Simulation summary

NaCl-type BaO | DFT-PBE | atomic volume 21.9 Å³/atom
Ge | GFN1-xTB (tight binding) | atomic volume 24.4 Å³/atom [experiment: volume 22.64 Å³/atom (298 K, diffraction)]
GaP | DFT-PBE | atomic volume 21.3 Å³/atom [experiment: volume 20.24 Å³/atom (diffraction)]
GeSiCSn (No. 160) | DFT-PBE | atomic volume 19.1 Å³/atom
cubic SrF2 | PET-MAD-S 1.6 (machine-learned potential) | atomic volume 16.2 Å³/atom [experiment: volume 15.54 Å³/atom (diffraction)]
GeS2 (P42/nmc) | rVV10 | atomic volume 22.5 Å³/atom [experiment: GeS2 (I-42d): volume 22.88 Å³/atom (diffraction)]
FeS (No. 129) | rev-vdW-DF2 | atomic volume 15.9 Å³/atom [experiment: volume 16.98 Å³/atom (diffraction)]
AgP2BiSe6 (No. 148) | PET-OMat-S+D3(BJ) (machine-learned potential) | atomic volume 24.9 Å³/atom [experiment: volume 25.30 Å³/atom (293 K, diffraction)]
In2B (Pnnm) | DFT-PBE | atomic volume 19.6 Å³/atom
ordered In0.75Ga0.25Se (No. 6) | MACE-MPA-0+D3(BJ) (machine-learned potential) | atomic volume 28.9 Å³/atom
NiFe3O4 (No. 221) | PET-OMat-S (machine-learned potential) | atomic volume 10.3 Å³/atom
TiSiO4 (No. 3) | DFT (LDA) | atomic volume 14.1 Å³/atom
In2AlGaP3As (Cm) | PET-OMat-S (machine-learned potential) | atomic volume 24.1 Å³/atom
HfZr3Si3Ge (Pm) | WC | atomic volume 17.6 Å³/atom
PbBr2 (P63mc) | DFT (LDA) | atomic volume 32.6 Å³/atom [experiment: PbBr2 (Pnma): volume 30.34 Å³/atom (diffraction)]
In4Ga4As4Bi3Sb (No. 160) | DFT (LDA) | atomic volume 28.7 Å³/atom